Simulation summary

## PtCu (#5), lattice fixed to that of NiCu
WC results
density of states within about 0.2 eV of the Fermi energy: 0.542 states/eV per atom

## Ba2MgAs2 (#36)
MS1 results
remark: doubtful: it includes the strain energy of another functional's geometry
ΔHf: -1.15 eV/atom

## Hf4O4TeS3 (#38)
DD-RSH-CAM results
calculated Eg: 0.96 eV

## Mg4SnTe4Se (Cm)
TASK results
calculated Eg: 2.48 eV

## Ti5ZnGe2 (#139)
LDA results
density of states within about 0.2 eV of the Fermi energy: 1.020 states/eV per atom

## Co13Fe3 (Amm2)
r2SCAN results
density of states within about 0.4 eV of the Fermi energy: 0.676 states/eV per atom
spin polarization around the Fermi energy: -64.42 %
highest spin moment of any atom: 2.798 μB

## Co2Ag2Cu (#107)
PBEsol results
magnetic moment per atom: 0.64 Bohr magnetons per atom

## Mn2CuAu3 (Cmmm)
r2SCAN results
calculated Eg: 0.00 eV

## MoPt2S6 (#12)
rev-vdW-DF2 results
density of states within about 0.2 eV of the Fermi energy: 0.385 states/eV per atom
spin polarization around the Fermi energy: 24.26 %
highest spin moment of any atom: 1.162 μB

## B2 RuAl (Pm-3m), -1.6% biaxial strain in the (110) plane
HISS+SOC results
cell volume per atom: 12.7 Å^3/atom
measured: unstrained RuAl (Pm-3m): volume 13.39 Å³/atom (diffraction)

## MgSc3Pt2 (#123)
HSE06 results
calculated Eg: 0.00 eV

## KHgN3O6 (#146)
vdW-DF-cx results
elastic stiffness c33: 36.29 GPa
elastic stiffness c44: 15.50 GPa
Poisson's ratio (Hill): 0.347
polycrystalline P-wave velocity: 3.362 km s⁻¹
transverse sound velocity vt of the polycrystalline aggregate: 1.629 km s⁻¹
Debye temperature ΘD from the average sound velocity: 224.1 K

## C10H8N6 (#4)
PET-OMat-S+D3(BJ) (machine-learned potential) results
remark: doubtful: it relaxed to a cell whose proportions differ from the given one's by over 8%
cell volume per atom: 10.6 Å^3/atom
measured: volume 10.59 Å³/atom (172 K, diffraction)

## V2MoO8 (#35), -0.75% axial strain in the [100] direction
PET-MAD-S 1.6 (machine-learned potential) results
cell volume per atom: 13.3 Å^3/atom
measured: unstrained V2MoO8 (Cmm2): volume 13.18 Å³/atom (diffraction)

## CuAl2O4 (Fd-3m)
HSE06 results
remark: doubtful: the run may have ended in a false, metastable or unconverged electronic or spin state
highest spin moment of any atom: 0.653 μB

## PdTl2Br4Cl2 (I4/mmm)
TPSSh results
calculated minimum direct band gap: 1.162 eV

## CdSnSe (#160)
SevenNet-0 (machine-learned potential) results
remark: doubtful: it relaxed to a cell whose proportions differ from the given one's by over 8%
lowest zone-center optical phonon frequency (negative if imaginary): 25.65 cm⁻¹

## Al8N2P4SbAs (#42), uniaxial [001] strain of +4.5%, laterally clamped
PBEsol results
calculated Eg: 0.00 eV

## Ta2SnS6 (P-1)
rVV10 results
crystal density: 5.311 g/cm3
average nearest-neighbor distance: 2.426 Å
lattice parameter a: 7.235 Å
lattice constant b: 7.507 Å
c-axis length: 8.091 Å

## ZnGaF5 (Immm), +3% uniaxial strain along [100]
r2SCAN results
remark: doubtful: two programs disagree under PBEsol
strain-induced change in total energy: 6.573 meV per atom

## Co3PtPdNi7 (Fmmm)
PET-OMat-S (machine-learned potential) results
bulk modulus B0: 180 GPa

## V3Re3Sb2 (#155)
rSCAN results
remark: doubtful: it includes the strain energy of another functional's geometry
ΔHf: 0.06 eV/atom

## Pd3InSn2 (#187)
revTPSS results
calculated Eg: 0.00 eV

## In6AlP3As4 (R3m)
SevenNet-l3i5 (machine-learned potential) results
cell volume per atom: 22.0 Å^3/atom